{"formula": "TiAl3O6", "sg": "R3", "xc": "DFT (PBEsol)", "net moment [μB/atom]": 0.10}
{"formula": "NaCuCr2F8", "sg": "Immm", "xc": "DFT (PBE)", "net moment [μB/atom]": 0.50}
{"formula": "CuCr2O3", "sg": "C2/m", "xc": "HSE06 hybrid DFT", "net moment [μB/atom]": 0.17}
{"formula": "W4CoNi", "sg": "R-3m", "xc": "DFT-LDA", "net moment [μB/atom]": 0.00}
{"formula": "CoNi3SiV3", "sg": "Pm", "xc": "DFT (PBEsol)", "net moment [μB/atom]": 0.17}
{"formula": "Au4CoIn2Sn", "sg": "Pmm2", "xc": "r2SCAN meta-GGA", "net moment [μB/atom]": 0.25}
{"formula": "1T-VS2", "case": "with the lattice vectors of PtS2", "xc": "TPSS", "net moment [μB/atom]": 0.38}
{"formula": "Fe2CoPd2Ni3", "sg": "Pmm2", "xc": "DFT-LDA", "net moment [μB/atom]": 1.26}
{"formula": "Co2FeMg", "sg": "Fm-3m", "xc": "LDA (VWN)", "net moment [μB/atom]": 1.19}
{"formula": "V2S3Se", "case": "nanosheet, with the lattice vectors of Mo2S3Se", "xc": "DFT (PBEsol)", "net moment [μB/atom]": 0.27}
{"formula": "MnFePdNi5", "sg": "Amm2", "case": "[010] axis strained uniaxially by -1.2%", "xc": "DFT (PBE)", "net moment [μB/atom]": 1.22}
{"formula": "CoNiB", "sg": "Fmmm", "case": "at 16 GPa", "xc": "DFT (PBE)", "net moment [μB/atom]": 0.16}
{"formula": "Co2NiPO7", "sg": "Cm", "xc": "PBE+U", "net moment [μB/atom]": 0.00}
{"formula": "BaMn4Sb12", "sg": "Im-3", "xc": "DFT (PBE)", "net moment [μB/atom]": 0.35}
{"formula": "K2NiF4-type Eu2TiO4", "xc": "DFT-LDA", "net moment [μB/atom]": 1.97}
{"formula": "CuAl2-type CrSb2", "case": "ferromagnetic (110) planes stacked antiferromagnetically", "xc": "DFT-LDA", "net moment [μB/atom]": 0.00, "experiment": "CrSb2 (I4/mcm): saturation moment per atom 0.4 μB (saturation moment)"}
{"formula": "CoMn3Te4", "sg": "C2/m", "xc": "optB88-vdW", "net moment [μB/atom]": 0.33}
{"formula": "Sb2V2P3Cl3", "sg": "Pmm2", "case": "at 1.5 GPa", "xc": "AM05", "net moment [μB/atom]": 0.36}
{"formula": "Sr3Cr2Ge2", "sg": "Pbcm", "xc": "DFT (PBE)", "net moment [μB/atom]": 1.19}
{"formula": "BaTi2Sb2S", "sg": "P4/mmm", "case": "[001] axis strained uniaxially by -0.8%", "xc": "DFT (PBEsol)", "net moment [μB/atom]": 0.28}
{"formula": "Y2Cr12Sb7", "sg": "P3", "xc": "DFT (PBE)", "net moment [μB/atom]": 0.02}
{"formula": "Mn2CdZnO4", "sg": "P4/mmm", "case": "on the lattice of Mg2CdZnO4", "xc": "DFT-LDA", "net moment [μB/atom]": 1.19}
{"formula": "Ca2TiVO6", "sg": "P4/mmm", "case": "at 6 GPa", "xc": "DFT (PBEsol)", "remark": "doubtful", "net moment [μB/atom]": 0.04}
{"formula": "TbGaAs", "sg": "P-6m2", "xc": "DFT-LDA", "net moment [μB/atom]": 2.17}